## tetragonal Ti₄Ru [I4/m]
SOGGA results
volume: 15.4 Å³/atom

## tetragonal Mg₂AgInTe₄ [I4̄2m]
PET-MAD-S 1.6+D3(BJ) (machine-learned potential) results
volume: 33.1 Å³/atom

## tetragonal CaRu₂P₂ [I4/mmm]
r2SCAN meta-GGA results
volume: 16.1 Å³/atom

## 4H-SnS2 [P63mc]
PET-MAD-S 1.6+D3(BJ) (machine-learned potential) results
volume: 22.9 Å³/atom

## MnHfF6 [R-3]
AM05 results
volume: 17.2 Å³/atom

## orthorhombic Al₃P₂Sb [Imm2]
DFT-LDA results
volume: 22.7 Å³/atom

## Zn4SSeTe2 [Cm]
r2SCAN meta-GGA results
volume: 24.8 Å³/atom

## palladosilicide (Pd₂Si)
DFT (PBEsol) results
volume: 13.9 Å³/atom
measured: volume 13.94 Å³/atom (diffraction)